Calculated properties

Calculations on delta3-molybdenum mononitride (P = 20 GPa) with PET-MAD-S 1.6 (machine-learned potential) yield a volume per atom of 9 Å³/atom. Measurements on MoN (P63mc) at ambient pressure find a volume of 10.01 Å³/atom (diffraction).
With PBEsol, we obtain for trigonal O1 Sc6 (P-31m) (biaxial ε_∥ = -3.6%, (0001) plane) a volume per atom of 19 Å³/atom.